DFT results

CuNb2C MAX phase, neutral V_Nb defect, 32-atom cell, chemical potentials of the pure elements; PBEsol; formation enthalpy 3.78 eV
NiSr8Ba6 in #148; MACE-MPA-0 (machine-learned potential); elastic tensor component C44 6.28 GPa; νH 0.264; vL (polycrystal) 2.604 km/s; aggregate shear-wave velocity VS 1.474 km/s; Debye temperature from elastic wave velocities 128.8 K
Pt4Sc5Mg in #123; r2SCAN; DOS within ~0.4 eV of EF 0.668 states/eV per atom
BaMn2Bi2 in P21/m; r2SCAN (remark: not the ground state); bulk modulus 38 GPa
SbSeO, S_Sb defect in a sheet, site fraction 1/10; mBEEF (remark: doubtful: it includes the strain energy of another functional's geometry); substitution energy 2.00 eV
Ni4TiMg3 in #123; PBEsol; DOS within ~0.2 eV of EF 0.663 states/eV per atom; arithmetic mean of the Voigt and Reuss shear moduli 46.89 GPa; E_VRH 122.5 GPa; elastic tensor component C11 148.5 GPa; elastic tensor component C12 94.59 GPa; elastic tensor component C13 86.00 GPa
Cu2Pd3 in #139; r2SCAN; DOS within ~0.4 eV of EF 1.022 states/eV per atom; arithmetic mean of the Voigt and Reuss shear moduli 50.47 GPa; E_VRH 138.2 GPa; νH 0.369; vL (polycrystal) 4.721 km/s; aggregate shear-wave velocity VS 2.151 km/s
KSO4 in P-1; r2SCAN; average volume per atom 15.0 Å^3/atom; vs experiment: volume 14.60 Å³/atom (diffraction)